Computed values

r2SCAN+D3(BJ) predicts that a sheet of Hf2Pt2S3Se5 [Cm] (1 layer) has a cleavage energy of 0.39 J/m².

BLYP gives the Vac$_\text{S}^{0}$ defect (site 1 of 4) in Cd$_5$ZnS$_4$Se$_2$ [P3m1, #156] (36-atom simulation cell, with respect to the elemental phases) (remark: doubtful: it includes the strain energy of another functional's geometry) a formation energy of 2.22 eV.

r²SCAN gives N substituting for O (site 4 of 4) in SrCaSn2O6 [Pmn21] (1 in 24) a net spin moment of the cell of 1 μB and a largest spin moment on one atom of 0.733 μB.

r²SCAN gives MgHf$_4$In$_5$ [P4/mmm, #123] a density of states within about 0.4 eV of the Fermi level of 0.496 states/eV per atom.

MS0 predicts that the Sb$_\text{Al}$ defect in Mn$_2$CoAl [F$\bar{4}$3m, #216] (sublattice concentration 1/8) has a net spin moment of the cell of 66 μB and a largest spin moment on one atom of 3.621 μB.

SG4 gives the (110) surface of Y8RuCu2 [C2/m] (9.6 Å film) a density of states within about 0.2 eV of the Fermi level of 1.242 states/eV per atom.

SevenNet-0 (machine-learned potential) gives YPd$_2$Sb [P6$_3$/mmc, #194] (remark: without LO-TO splitting) a highest zone-center phonon frequency of 142 cm⁻¹.

SOGGA gives the (0001) face of AuPt₂Te₃ [P-3m1, trigonal] (5.1 Å slab) a work function of 4.91 eV.

PBEsol gives a (100) slab of HfAu$_4$Ga [Cmmm, #65] (7.3-Å-thick slab) a density of states within about 0.2 eV of the Fermi level of 0.445 states/eV per atom.

OFR2 gives Sr$_4$CdInAg$_8$Ga$_6$ [I$\bar{4}$2m, #121] a density of states within about 0.4 eV of the Fermi level of 0.520 states/eV per atom.

r²SCAN gives Sc$_4$As$_2$PS [Imma, #74] a density of states within about 0.4 eV of the Fermi level of 0.251 states/eV per atom and an energy of mixing from Sc4As3S and Sc4P3S in the Cmmm structure of 7 meV/atom.

PBEsol gives Ru$_2$AgCu$_3$ [Pm, #6] a density of states within about 0.4 eV of the Fermi level of 1.077 states/eV per atom.

HSE06 predicts that Sr3Ga2As4 [C2/c] has a calculated widest gap near the Fermi level of 1.354 eV and a calculated gap between filled and empty levels of 1.354 eV.

r²SCAN gives a (010) slab of TaCo$_6$Al$_5$ [Cmmm, #65] (12.2-Å-thick slab) a net magnetic moment of 0.28 μB per atom.

HSE06 predicts that the Zn$_\text{Mg}$ defect in Mg$_2$Hf$_2$Ti [I4/mmm, #139] (sublattice concentration 1/10) has a substitution energy of -0.13 eV.

HISS gives the Cu$_\text{Zn}$ defect (site 1 of 4) in ordered Zr$_{0.25}$Ti$_{0.75}$Zn$_2$ [P3m1, #156] (sublattice concentration 1/24) a density of states within about 0.4 eV of the Fermi level of 0.318 states/eV per atom, a spin polarisation near the Fermi level of -6.74 %, a net spin moment of the cell of 18.67 μB and a largest spin moment on one atom of 1.661 μB.

r2SCAN+SOC predicts that a (110) slab of TaPt$_4$ [I4/m, #87] (13.3-Å-thick slab) has a work function of 5.01 eV.

PBEsol gives Ba$_4$Sr$_2$O$_5$N [C2, #5] (closely spaced impurity pair) (remark: doubtful: the cell, or its vacuum, may be too small for this result) an interaction energy of the pair (negative for attraction) of -0.196 eV.

HSE06 predicts that Fe substituting for Mn (site 2 of 3) in Mn3WO6 [R3] (1 in 12) has a calculated gap between filled and empty levels of 1.892 eV, a net spin moment of the cell of 19 μB and a largest spin moment on one atom of 4.534 μB.

rev-vdW-DF2 predicts that the Ag$_\text{Ir}^{0}$ defect in La$_2$IrAgZn [P$\bar{1}$, #2] (30-atom simulation cell, with respect to the elemental phases) (remark: doubtful: it includes the strain energy of another functional's geometry) has a formation energy of 0.90 eV.

MACE-MPA-0 (machine-learned potential) gives the (100) surface of In2GaAs2Sb [I-4m2] (6.4 Å film) a surface energy of 0.45 J/m².

r²SCAN gives ordered In$_{0.5}$Al$_{0.5}$S [P$\bar{1}$, #2] a mean electron effective mass of 0.21 electron masses.

HSE06 predicts that the P$_\text{Sn}$ defect in ilmenite-type CaSnO$_3$ (sublattice concentration 1/8) has a calculated widest gap near the Fermi level of 4.320 eV and a calculated gap between filled and empty levels of 0.000 eV. In the lab, undoped CaSnO3 (R-3) shows a band gap of 4.4 eV (powder, optical absorption).

HSE06 predicts that FeRu$_3$P$_4$ [C2, #5] (remark: doubtful: the cell and its end members may not have kept one structure) has an energy of mixing from RuP and FeP in the Immm structure of 9.276 meV/atom.